Computed values

## orthorhombic RbYCdN2 (rubidium yttrium cadmium nitride) [P222], +1.2% biaxial strain parallel to (100)
PET-OMAD-S (machine-learned potential) results
cell volume per atom: 24.5 A^3/atom

## ilmenite CdTiO3 [R-3], +2% biaxial strain in the (0001) plane
GGA-PBEsol results
cell volume per atom: 12.0 A^3/atom
lab value: unstrained CdTiO3 (R-3): volume = 11.85 Å³/atom (diffraction)

## cubic Rb2SeBr6 [Fm-3m]
GGA-PBEsol results
cell volume per atom: 31.9 A^3/atom

## tetragonal Mn-Fe-Co compound MnFeCo2 [P4mm], under uniaxial strain of +0.5% in the [100] direction
PET-OMat-S (machine-learned potential) results
cell volume per atom: 10.9 A^3/atom